tetragonal tin oxide (SnO$_{2}$) (space group I-4) was studied in hybrid DFT (HSE06), where its mean atomic volume equals 24.9 Å³/atom. When SnO2 (P42/mnm) is measured, the volume is 11.92 Å³/atom (diffraction). Within BLYP, orthorhombic ordered In$_{0.5}$Al$_{0.5}$BSb$_{2}$ (space group Pmm2) (remark: doubtful: it includes the strain energy of another functional's geometry) is found to have a formation energy of 0.29 eV/atom. BaCaAs2 (space group P-6m2) was studied in PET-OMAD-S (machine-learned potential), where its formation energy equals -1.07 eV/atom. monoclinic cadmium titanium oxide (Cd$_{2}$TiO$_{4}$) (space group C2/m) was studied in PBEsol+U (remark: doubtful), where its harmonic average of the effective mass of holes over crystal directions equals 2.446 m_e.